Simulation summary

## SrGeO3 (space group P21/c)
hybrid DFT (HSE06) results
calculated smallest direct gap: 5.14 eV
experiment: SrGeO3 (cubic perovskite, Pm-3m): smallest direct gap 3.5 eV

## tetragonal AlBS4Zn (space group I-4, tetragonal)
hybrid DFT (HSE06) results
calculated smallest direct gap: 4.09 eV

## monoclinic Cu2GeHgS3Se (space group Cm, monoclinic)
hybrid DFT (HSE06) results
calculated smallest direct gap: 0.94 eV
calculated band gap with SOC: 0.93 eV

## orthorhombic Cd2MgSe3 (space group Imm2, orthorhombic)
hybrid DFT (HSE06) results
calculated smallest direct gap: 2.11 eV
ρ: 4.80 g/cm3
energy above the lowest-energy combination of other phases: 3 meV atom⁻¹

## monoclinic CdCu2GeSeTe3 (space group Cm, monoclinic)
hybrid DFT (HSE06) results
calculated smallest direct gap: 0.71 eV
calculated band gap with SOC: 0.50 eV

## orthorhombic perovskite NaO3Ta (space group Pnma, orthorhombic)
hybrid DFT (HSE06) results
calculated smallest direct gap: 4.17 eV
calculated band gap with SOC: 4.06 eV
ρ: 7.12 g/cm3
energy above the lowest-energy combination of other phases: -51 meV atom⁻¹
experiment: band gap 4.1 eV (orthorhombic, direct), band gap 4.0 eV (perovskite, powder, diffuse reflectance), density 7.119 g/cm³ (perovskite type, X-ray cell volume)

## orthorhombic Ag2GeO3 (space group P212121, orthorhombic)
hybrid DFT (HSE06) results
calculated smallest direct gap: 1.31 eV
calculated band gap with SOC: 1.27 eV
experiment: Ag2GeO3 (phase not stated): band gap 1.8 eV

## brown phase BaCuNd2O5
DFT (r2SCAN) results
remark: 4f levels left out
calculated smallest direct gap: 2.48 eV